Calculated properties

Crystal & Space group & Functional & Remark & Volume [Å³/atom] & measured \\
\hline
Sn₂Pb₄Te₅Se & C2/m, monoclinic & r²SCAN & - & 33 & - \\
AuGa & Pnma & r²SCAN & - & 18 & volume = 17.14 Å³/atom (diffraction) \\
Al₂GaIn₃P₆ & Cm, monoclinic & PET-OMAD-S (machine-learned potential) & - & 23 & - \\
Ba4Mg5Y & P4/mmm & GGA-PBEsol & - & 36 & - \\
Mg₂Ge₃O₈ & C2/m, monoclinic & rigid-ion Morse (force field) & - & 11 & - \\
Sr₂P & R3̄m, rhombohedral & r²SCAN & - & 43 & - \\
Fe₄MoNb₃Ti₄ & P2/m, monoclinic & MACE-MPA-0 (machine-learned potential) & - & 15 & - \\
MoOI₄ & I4/m, tetragonal & vdW-DF3-opt2 & - & 30 & - \\
SnAu₂SrS₄ & I222, orthorhombic & BEEF-vdW & - & 27 & - \\
Y₂CaO₄ & Fd3̄m, cubic & MACE-MPA-0 (machine-learned potential) & - & 16 & - \\
Ru₂Mo₄NbTi & R3̄m, rhombohedral & GGA-PBEsol & - & 15 & - \\
Cr4Fe & C2/m & MEAM (force field) & - & 12 & - \\
NbRbI₄Cl₂ & P1̄, triclinic & LDA & - & 32 & - \\
Ca₃N₂ (tricalcium dinitride) & P3̄m1, trigonal & PET-MAD-S 1.6 (machine-learned potential) & - & 17 & - \\
Rh₂BaGe₂ & I4/mmm, tetragonal & r²SCAN+SOC & - & 21 & - \\
Ti₃Si₂ & P4/mbm, tetragonal & r²SCAN & - & 15 & - \\
InPd₂Zr & Fm3̄m, cubic & GGA-PBEsol & - & 17 & - \\
Nb₄Si₄BiSb₃ & I4mm, tetragonal & PET-OMat-S (machine-learned potential) & - & 19 & - \\
Au₂Ag₇ & C2/m, monoclinic & HSE06 & - & 18 & - \\
GaSb (gallium(III) antimonide) & Cmc2₁, orthorhombic & r²SCAN & - & 29 & - \\
RhIrSr₆C₆P₄N₂ & Pm, monoclinic & CAM-B3LYP & - & 22 & - \\
Fe₂LiP₂ & Fmmm, orthorhombic & r²SCAN & - & 12 & - \\
Sn₄Sr & Cmcm, orthorhombic & r²SCAN & - & 29 & volume = 28.32 Å³/atom (293 K, diffraction) \\
PdRhY₂ & I4/mmm, tetragonal & HSE06 & - & 21 & - \\
K₄ICl₃ & Pm3̄m, cubic & GGA-PBEsol & - & 34 & - \\
Mn₃Ba₂As₂O₂ & I4/mmm, tetragonal & MACE-MPA-0 (machine-learned potential) & not the ground state; doubtful: it relaxed to a cell whose proportions differ from the given one's by over 8% & 21 & - \\
HfTe4 & P4/mcc & r²SCAN+rVV10 & - & 31 & - \\
ScTe₄ & P4/mcc, tetragonal & GGA-PBEsol & - & 30 & - \\
arsenopyrite-type FeAsSe & - & HSE06 & - & 15 & - \\
SrVCoP2 & I-4m2 & GGA-PBEsol & - & 17 & - \\
Sc5Al3 & I4/mmm & r²SCAN+rVV10 & - & 20 & - \\
Zr3Ir2PdAl3 & P-62m & LDA & - & 17 & - \\